Calculated properties

formula	space group	case	method	remark	result	lab value
InGaAl2P4 (indium gallium aluminum phosphide)	P-4m2	-	PET-OMat-S (machine-learned potential)	without LO-TO splitting	highest zone-center phonon frequency 447 cm⁻¹	-
antiperovskite Ni3CdN	-	-	SevenNet-0 (machine-learned potential)	-	volume 11.4 Å³ per atom	volume 11.40 Å³/atom (diffraction)
Mo4SSe6Te	Pm	-	SevenNet-l3i5+D3(BJ) (machine-learned potential)	-	volume 20.2 Å³ per atom	-
EuZnSiSe4	Ama2	-0.5% (010) biaxial strain	DFT (LDA)	-	longest distance from Si to its first shell of neighbours 2.313 Å; strain normal to the (010) plane 0.281 %	-